Simulation summary

- cubic perovskite SrGeO3: evGW0 calculated band gap 2.83 eV [experiment: band gap 2.7 eV (cubic perovskite)]
- MgCu4Sn-type YMgNi4, (3 3 1)-oriented surface: r2SCAN E_surf 1.87 J/m2